HSE06 gives trigonal Ca5Ta4O15 [#165] an average volume per atom of 13 Å³ per atom. r2SCAN predicts that the (-122) surface of Sc9Ti2Ta2C11 [P-1] has an E_vac − EF of 3.9 eV. HSE06 gives SrCa3N2F2 [P2/c] an enthalpy of formation of -2.0 eV per atom. r2SCAN+rVV10 gives the (11-21) face of trigonal LiCdZnTe3 [#164] a surface formation energy of 0.3 J/m^2. r2SCAN gives tetragonal GdSiPN4 [#82] (remark: the magnetic order is undecided) a net magnetization of 1.0 μ_B/atom. PBEsol gives orthorhombic ZrSnO4 [#18] an average volume per atom of 12 Å³ per atom. r2SCAN gives tetragonal ScZr2Pd2 [#139] a calculated VBM–CBM gap of 0.0 eV. HSE06 gives Ba4Sr12LaSbS16 [P-1] a calculated Eg (direct) of 1.76 eV. the study of a defect in DD-RSH-CAM (with r2SCAN's lattice and size correction) predicts that an oxygen vacancy in orthorhombic SrHfO3 [#62] has an anion vacancy donor level below the conduction band minimum (DD-RSH-CAM) of 1.89 eV and a distance of the deepest charge transition level from the closer band edge, calculated with DD-RSH-CAM of 2.82 eV. r2SCAN+rVV10 predicts that BaCu2O4 [Pnma] has a shear modulus of 27 GPa and an E of 71 GPa. r2SCAN predicts that orthorhombic Sr2BN2Cl [#62] has an average volume per atom of 20 Å³ per atom. In the lab, it shows a volume of 19.87 Å³/atom (diffraction). r2SCAN gives monoclinic ZnScAlO4 [#10] a weighted surface energy γ̄ (Wulff shape) of 0.74 J/m^2, an area fraction of the dominant facet family in the Wulff shape of 56 %, a flatness of the Wulff polyhedron of 2.27, a crystal elongation from the Wulff construction of 1.07, an equilibrium crystal shape (ECS) sphericity Ψ of 0.76 and a 5 nm particle formation energy of -2.926 eV per atom. r2SCAN predicts that hexagonal HfCo3B2 [#191] has a shear modulus of 176 GPa and an E of 434 GPa. r2SCAN+rVV10 predicts that triclinic Tl2HgCdInTa3O14 [#2] has a net magnetization of 0.0 μ_B/atom. r2SCAN+rVV10 gives Cs2NaGdH6 [Fm-3m] a calculated density of 3.85 g cm⁻³, a decomposition energy ΔEd (compound minus competing phases) of 93 meV per atom and a cohesion energy of 2.47 eV per atom. r2SCAN gives trigonal Sc7Hg2B12 [#164] a weighted surface energy γ̄ (Wulff shape) of 1.37 J/m^2, an area fraction of the dominant facet family in the Wulff shape of 56 %, a flatness of the Wulff polyhedron of 3, a crystal elongation from the Wulff construction of 1 and a 5 nm particle formation energy of -0.644 eV per atom. r2SCAN predicts that the (0001) face of rhombohedral Pt2Sb3 [#148] (remark: perhaps lowered by a distortion) has a surface formation energy of 0.6 J/m^2. r2SCAN+rVV10 gives orthorhombic Al2AsSCl [#25] a net magnetization of 0.0 μ_B/atom. HSE06 gives tetragonal AgCd2AlSe4 [#121] a calculated Eg (direct) of 1.86 eV. r2SCAN gives monoclinic LiCa3ErO5 [#9] an average volume per atom of 13 Å³ per atom. PBEsol predicts that orthorhombic TaRh4In3 [#59] has a bulk modulus B of 192 GPa. r2SCAN+rVV10 predicts that CsAlS3 [P21/c] has a net magnetization of 0.0 μ_B/atom. r2SCAN+D4 gives BiV2Te3I [P3m1] a maximum on-site magnetic moment of 2.60 Bohr magnetons, a spontaneous magnetization of 0.00 T and an energy change from FM to the most stable non-FM ordering of -89 meV per magnetic atom. r2SCAN+rVV10 predicts that the (1-10) surface of Al7Sb2Te8 [P1] (remark: may be polar) has a surface formation energy of 0.6 J/m^2.